HSE06 hybrid DFT predicts that HgTe (space group F-43m) (-4.5% biaxial strain in the (001) plane) has a computed band gap of 0.00 eV. Experiment gives unstrained HgTe (F-43m) a band gap of 0 eV (a semimetal, at an unstated temperature).

HSE06 hybrid DFT gives intermetallic RuCuAl2 (space group Cmme) a computed band gap of 0.00 eV.

r2SCAN meta-GGA predicts that Zn5Se3Te2 (space group C2/m) has a computed band gap of 0.00 eV.

r2SCAN meta-GGA predicts that Mg2CdZnO4 (space group R-3m) (at 5 GPa) has a computed band gap of 2.53 eV.